First-principles data

Q: What does r2SCAN+rVV10 give for rhombohedral KYTe₂ (R3̄m)?
A: The volume is 35.0 Å³/atom.

Task: estimate the DFT-r2SCAN result for Nb₂CS MAX phase.
Answer: volume 13.8 Å³/atom

Q: What does r2SCAN+rVV10 give for monoclinic Fr₂CsBr₅ (C2/m)?
A: The volume is 39.1 Å³/atom.

Task: estimate the DFT-HSE06 result for tetragonal strontium tungstate (SrWO₄) (I4₁/amd).
Answer: volume 17.1 Å³/atom

Q: What does DFT-r2SCAN give for hexagonal LaRe₃B₂ (P6/mmm)?
A: The volume is 14.3 Å³/atom.

Task: estimate the DFT-r2SCAN result for trigonal LiBe₄B₃N₆ (P3̄m1).
Answer: volume 7.0 Å³/atom

Task: estimate the DFT-PBE result for orthorhombic magnesium ditelluride (MgTe₂) (Pnnm).
Answer: volume 31.0 Å³/atom
In experiments on MgTe2 (Pa-3), the volume is 28.89 Å³/atom (diffraction).

Q: What does DFT-PBE give for monoclinic SrPSe₃ (P2₁/c)?
A: The volume is 27.9 Å³/atom.
Experiment gives it a volume of 26.68 Å³/atom (diffraction).